Simulation summary

GGA-PBEsol predicts that Mg2Y4Ni2CuAg (No. 38) has a crystal density of 5.533 g/cc, a mean nearest-neighbour distance of 2.755 Å, a unit-cell edge length a of 3.600 Å, a b of 10.58 Å, a c lattice constant of 10.93 Å and an average distance between Ag and its 9 nearest neighbours of 2.982 Å. RPBE predicts that phosphorus-site germanium (site 4 of 5) in ordered In0.6Al0.4P (No. 8) (1/15 substitution) has a computed widest gap in the density of states around EF of 0.781 eV and a computed energy gap between occupied and unoccupied states of 0.000 eV. In experiments on In0.6Al0.4P (alloy, P63mc), the band gap is 2.23 eV (nanostructure, 300 K, photoluminescence).